DFT results

low-temperature orthorhombic lanthanum copper oxide, +1.5% shear strain between [001] and [100]; AM05; density of states within about 0.4 eV of the Fermi level 0.167 states/eV per atom
ClNaO4 (P4_2/nmc); DFT-PBEsol (remark: without LO-TO splitting); highest zone-center phonon frequency 1107 cm-1
CeMnNiGe2 (I-4m2); MS-PBEl; net magnetic moment 0.92 μB/atom
InIrO6Sr2 (C2/m), -0.75% biaxial strain in the (001) plane; MACE-MPA-0 (machine-learned potential); volume 13.5 Å³/atom
CrRh3 (Pm-3m), spins parallel; DFT (LDA); volume 12.7 Å³/atom
Ag7Al2AuSb (Cm); DFT-r2SCAN; mean distance from the Al site to its 12 nearest neighbours 2.858 Å
Mg3N4PbSr (Cm), -3% uniaxial strain along [001]; DFT-HSE06; calculated smallest direct gap 1.345 eV
Au4In3Sb3 (P3m1), +1% biaxial strain in the (0001) plane; SevenNet-l3i5 (machine-learned potential); volume 25.1 Å³/atom
FeGe3Ir4La2 (P-4m2); PET-OMat-S (machine-learned potential) (remark: not the ground state); shear modulus (Hill average) 51.02 GPa; Young's modulus (Hill average) 136.6 GPa; elastic constant C11 199.7 GPa; elastic constant C12 110.2 GPa; elastic constant C13 109.7 GPa; elastic constant C33 207.6 GPa
CLiNi3 (Pm-3m); SevenNet-l3i5 (machine-learned potential); formation energy -0.17 eV/atom
H5Na2Sc (P4/mmm); DFT-HSE06; calculated smallest direct gap 2.701 eV; hole mass (harmonic mean over directions) 0.877 m_e
graphite (carbon) (P6_3/mmc); DFT (LDA); volume 8.3 Å³/atom; vs experimental value: volume 8.82 Å³/atom (diffraction)
HfS3TeV (P3m1); rev-vdW-DF2; density of states within about 0.2 eV of the Fermi level 0.439 states/eV per atom; spin polarisation near the Fermi level 64.58 %; largest spin moment on one atom 1.131 μB
CuNb2TaW4 (R-3m); DFT-PBEsol (remark: without LO-TO splitting); highest zone-center phonon frequency 232 cm-1
SnW3 (Pm-3n); DFT (LDA); volume 16.2 Å³/atom
Ba2CaCu2O8Tl2 (I4/mmm), +0.8% uniaxial strain along [100]; PET-MAD-S 1.6 (machine-learned potential); energy relative to the unstrained cell 0.384 meV/atom; uniaxial stress, positive in tension 1.034 GPa